Simulation summary

Q: What does MS0 give for CuAgAl2O4 [P2/m, #10] (remark: doubtful: it includes the strain energy of another functional's geometry)?
A: The mixing energy relative to CuAlO2 and AgAlO2 in the R-3m structure is 14.28 meV per atom.

Q: What does r²SCAN+rVV10 give for CrRu2 (100) [C2/m, #12] (4.6 Å thick layer)?
A: The N(E) within ~0.2 eV of EF is 1.173 states/eV per atom.

Q: What does DFT (r2SCAN) give for In substituting for Ge (InGe) in ZrGeO4 [C2/c, #15] (substituted fraction x = 1/4)?
A: The total magnetization of the cell is 1 Bohr magnetons and the highest spin moment of any atom is 0.118 Bohr magnetons.

Task: estimate the DFT (r2SCAN) result for Co6Ga5Al [Cmmm, #65].
Answer: mean atomic volume 11 A^3/atom

Task: estimate the hybrid DFT (HSE06) result for S substituting for Te (STe) in stannite Cu2CdSnTe4 (doped with 12.5% sulfur).
Answer: computed energy gap between occupied and unoccupied states 0.449 eV

Q: What does rVV10 give for a sheet of Nb2CSSe [P3m1] (3 layers)?
A: The N(E) within ~0.2 eV of EF is 0.244 states/eV per atom.

Q: What does DFT (r2SCAN) give for a neutral Sn-on-Ge antisite defect (SnGe) (site 4 of 5) in SnGe7Se7Te [Pmm2, #25] (32-atom host supercell)?
A: The avg. 1NN radial relaxation around the defect (+ outward, − inward) is 0.072 Å and the max. displacement of host atoms is 0.096 Å.

Task: estimate the HISS result for AuAlS2 [C2/m, #12].
Answer: mean atomic volume 19 A^3/atom

Q: What does hybrid DFT (HSE06) give for Ti5Ga3 (101) [I4/mcm, #140] (4.4 Å thick layer)?
A: The N(E) within ~0.2 eV of EF is 0.293 states/eV per atom, the degree of spin polarisation around EF is 22.51 % and the highest spin moment of any atom is 1.370 Bohr magnetons.

Task: estimate the SG4 result for Nb5Pt4Cu (110) [P4/mmm, #123] (5.9 Å thick layer) (remark: doubtful).
Answer: N(E) within ~0.2 eV of EF 0.929 states/eV per atom

Task: estimate the hybrid DFT (HSE06) result for SrNiSi2 (10-10) [R-3m, #166] (6.7 Å thick layer).
Answer: work function Φ 3.6 eV

Task: estimate the hybrid DFT (HSE06) result for Mn2IrPtSn2 [P-4m2, #115] (remark: doubtful).
Answer: magnetization M 1.4 μ_B/atom
When MnPt0.5Ir0.5Sn (alloy, cubic half-Heusler, F-43m) is measured, the saturation moment per atom is 0.9267 μB (5 K, SQUID-VSM isothermal magnetisation).

Q: What does DFT (PBEsol) give for PtNi2Cu5 [I4/mmm, #139]?
A: The mean atomic volume is 12 A^3/atom.

Q: What does hybrid DFT (HSE06) give for Sr5AgZn4 (101) [P4/mmm, #123] (3.7 Å thick layer)?
A: The work function Φ is 3.0 eV.

Q: What does TM give for Na2MoF6 [P-31m, #162]?
A: The computed band gap is 0.0 eV.

Task: estimate the DFT (r2SCAN) result for a neutral vacant O site (VO) in Pd6BiO8 [Fm-3m, #225] (relative to the pure elements, supercell of 30 atoms).
Answer: E_form 3.0 eV

Q: What does hybrid DFT (HSE06) give for the (100) surface of Ni2HfGe2 [P4/nmm] (3.8 Å film)?
A: The computed band gap is 0.0 eV.

Task: estimate the hybrid DFT (HSE06) result for V3Cr5 (110) [P4/mmm, #123] (8.1 Å thick layer).
Answer: work function Φ 4.8 eV

Q: What does DFT (PBEsol) give for In substituting for Ti (InTi) in L12 TiRh3 (substituted fraction x = 1/8)?
A: The energy of substitution is 2.1 eV.

Q: What does DFT (r2SCAN) give for MgPt4Pd4 (100) [I4/mmm, #139] (8.3 Å thick layer)?
A: The work function Φ is 4.9 eV.

Q: What does hybrid DFT (HSE06) give for the (110) surface of TiRuRhAl [F-43m] (4.3 Å film)?
A: The work function Φ is 4.6 eV.

Task: estimate the DFT (LDA) result for Fr2NaTlF6 [Fm-3m, #225].
Answer: computed largest energy gap near the Fermi level 3.518 eV and computed energy gap between occupied and unoccupied states 3.518 eV

Task: estimate the DFT (LDA) result for a neutral vacant S site (VS) (next to 2 Mo and 1 W) in a sheet of WMoS2Te2 (relative to the pure elements, supercell of 36 atoms) (remark: doubtful: it includes the strain energy of another functional's geometry).
Answer: E_form 4.0 eV

Q: What does DFT (LDA) give for PtTe5 (100) [P2/m, #10] (10.2 Å thick layer) (remark: doubtful: it includes the strain energy of another functional's geometry)?
A: The surface energy is 0.4 J m-2.

Q: What does DFT (r2SCAN) give for Sc4GeC2Bi [P-6m2]?
A: The N(E) within ~0.4 eV of EF is 0.277 states/eV per atom.

Task: estimate the HISS result for AgZnGaS3 [Cm, #8].
Answer: computed band gap 2.4 eV

Task: estimate the DFT (r2SCAN) result for a neutral vacant Pt site (VPt) in Ir3PtAl4 [P4/mmm, #123] (32-atom host supercell).
Answer: N(E) within ~0.4 eV of EF 0.200 states/eV per atom

Task: estimate the AM05 result for Nb2Ni [I4/mcm, #140].
Answer: N(E) within ~0.4 eV of EF 1.081 states/eV per atom

Task: estimate the r²SCAN+D3(BJ)-ATM result for Ti4ZnInN2 [P-6m2, #187].
Answer: N(E) within ~0.4 eV of EF 0.440 states/eV per atom

Task: estimate the hybrid DFT (HSE06) result for CaMgAg2Au3 [C2, #5].
Answer: ΔHf -0.4 eV atom⁻¹

Task: estimate the hybrid DFT (HSE06) result for Cu substituting for Ni in IrNi [R-3m] (1 in 16) (remark: doubtful: it includes the strain energy of another functional's geometry).
Answer: energy of substitution 0.0 eV

Q: What does N12 give for a neutral native Mg interstitial (Mg(i)) in MgAg5Zn [P4/mmm, #123] (28-atom host supercell)?
A: The N(E) within ~0.4 eV of EF is 0.297 states/eV per atom.